Calculated properties

| Formula | Space group | System | Functional | Volume [A^3/atom] | experimental value |
|---|---|---|---|---|---|
| cubic KNbO3 | - | -1.2% [111] uniaxial strain | PBE | 12.9 | unstrained KNbO3 (P4mm): volume = 12.98 Å³/atom (diffraction) |
| PtPdNi2Ge4 | No. 6 | - | PBEsol | 14.6 | - |
| zinc-blende GeC | F-43m | -2.25% biaxial strain in the (110) plane | LDA | 11.3 | - |
| V4Au2Sn2Si5 | No. 12 | - | PBE | 17.0 | - |
| ordered Sr0.5Ba0.5F2 | No. 123 | - | PBE | 18.7 | - |
| L21 NbFe2Al | - | - | PBE | 13.0 | - |
| K2La2Ti3O10 | I4/mmm | -0.8% biaxial strain in the (110) plane | PBE | 13.3 | - |
| body-centered cubic Ta | - | - | LDA | 17.3 | volume = 18.06 Å³/atom (diffraction) |
| CoZnTe2 | No. 164 | -0.75% [11-20] uniaxial strain | RPBE | 21.2 | - |
| ordered AgTa0.5Nb0.5O3 | No. 146 | - | PW91 | 12.5 | - |
| NbFeSb | No. 216 | - | PBE | 17.6 | - |
| ordered Ge0.2Si0.8C | No. 119 | - | r²SCAN | 10.6 | - |
| hexagonal BaTiS3 | No. 194 | under 4.5 GPa | SevenNet-0 (machine-learned potential) | 21.6 | BaTiS3 (P63/mmc) at ambient pressure: volume = 22.92 Å³/atom (diffraction) |
| MgHfFe2Pt2 | No. 44 | +1% (001) biaxial strain | PBE | 15.9 | - |
| GeSi2 | No. 8 | - | PBEsol | 20.9 | - |
| CuGaSn2O6 | Pmm2 | - | PBEsol | 11.9 | - |
| Al2NP | No. 156 | - | PW91 | 15.5 | - |
| TaNb3N4 | Pmm2 | - | MACE-MPA-0 (machine-learned potential) | 10.9 | - |
| Nb2V2CN3 | No. 44 | +1.5% [001] uniaxial strain | r²SCAN | 10.0 | - |
| LuNi5 | No. 191 | +1.2% (11-20) biaxial strain | PBEsol | 12.9 | unstrained LuNi5 (P6/mmm): volume = 13.39 Å³/atom (diffraction) |
| Ir2AgCuAl12 | No. 156 | - | PET-MAD-S 1.6 (machine-learned potential) | 15.8 | - |
| SC16 GaAs | - | - | PBEsol | 20.8 | GaAs (F-43m): volume = 22.59 Å³/atom (diffraction) |
| ordered Mg0.5Cd0.5SnO3 | No. 146 | - | r²SCAN | 12.1 | - |
| GaAl2 | I4/mmm | - | PET-OMat-S (machine-learned potential) | 17.0 | - |